First-principles data

Calculations on GdAg$_{2}$RhC$_{16}$N$_{12}$ (No. 6) with r2SCAN+rVV10 yield an energy of formation of 0.38 eV/atom.

With r2SCAN, we obtain for the (1-14) surface of Sc9Ti2Ta2C11 (P-1) a work function of 3.87 eV.

Calculations on Ba$_{4}$Sr$_{8}$Ca$_{4}$LaAsS$_{16}$ (No. 87) with r2SCAN+rVV10 yield a density of 3.77 g/cm³, an energy above competing phases of 46 meV/atom and a cohesive energy of 5.04 eV/atom.

With r2SCAN, we obtain for the Ta$_{2}$C (0001) surface (No. 164) a surface energy of 2.74 J/m2.

Calculations on FeGeO$_{3}$ (No. 1) with r2SCAN+U yield a largest atomic moment of 3.42 μB, a magnetisation of 0.00 T and a lead of parallel spins over the best other order of -5 meV per magnetic atom.

Calculations on La$_{2}$AlRhO$_{6}$ (No. 11) with TASK yield a calculated excess of the least direct gap over the band gap in TASK of 0.00 eV.

In the lab, SiO2 (amorphous, fused silica) shows a band gap of 9.0 eV (298 K). Calculations on SiO$_{2}$ (No. 12) with DD-r2SCANH yield a calculated band gap of 10.10 eV.

With r2SCAN, we obtain for Ta$_{5}$Ni$_{6}$Sn$_{6}$ (No. 8) a calculated band gap of 0.00 eV.

Calculations on Ti$_{4}$C$_{3}$Bi (No. 11) with r2SCAN yield a share of the equilibrium shape on its main form of face of 90 %.

Calculations on B$_{16}$C$_{9}$N$_{13}$ (No. 147) with HSE06 yield a calculated band gap of 1.89 eV.

Calculations on the (10-10) surface of Zr35N36 (P-6m2) with r2SCAN yield a surface energy of 1.92 J/m2.

Calculations on CsCl-type LaIn (No. 221) with r2SCAN yield a shear modulus of 22.2 GPa and a Young's modulus of 58.2 GPa.

With G0W0@r2SCAN, we obtain for MgMoS$_{4}$ (No. 111) a calculated band gap by G0W0 of 1.84 eV.

With HSE06, we obtain for SnV11S16 (P2/m) a calculated band gap of 0.44 eV.

Calculations on Mg$_{2}$NiCuZn$_{2}$ (No. 12) with RPBE yield an adsorption energy of H by RPBE of -0.17 eV.

With r2SCAN+rVV10, we obtain for BaSrBiInSeS$_{4}$ (No. 36) an energy of formation of -1.47 eV/atom.

Calculations on MgAu$_{2}$F$_{8}$ (No. 14) with HSE06 yield a calculated band gap of 4.18 eV.

With r2SCAN, we obtain for Ba4Al6O13 (R32) a density of 4.13 g/cm³, an energy above competing phases of 14 meV/atom and a cohesive energy of 6.17 eV/atom.

In the lab, CuAlO2 (R-3m) shows a volume of 10.04 Å³/atom (diffraction). With r2SCAN+U, we obtain for 3R-CuAlO$_{2}$ a volume of 9.9 Å³/atom.

Calculations on LiSiSe2 (P2/m) with HSE06 yield a calculated band gap of 1.99 eV.

With r2SCAN, we obtain for the Sr$_{3}$BiCuTi$_{3}$O$_{12}$ (10-10) surface (No. 161) (on: anion) an adsorption energy of H on an anion of -2.26 eV.

With band alignment in G0W0 (on r2SCAN's bands), we obtain for the BiGaHf$_{2}$Ti$_{4}$O$_{16}$ (010) surface (No. 2) an ionisation energy by G0W0 of 8.98 eV and an electron affinity by G0W0 at the most stable face of 5.28 eV.

With r2SCAN, we obtain for Al8NbMo3N16H8 (Pmm2) a bulk modulus of 79 GPa.

With r2SCAN, we obtain for the (111) surface of NiZnAs (P-43m) (no spin) a surface energy of 0.94 J/m2.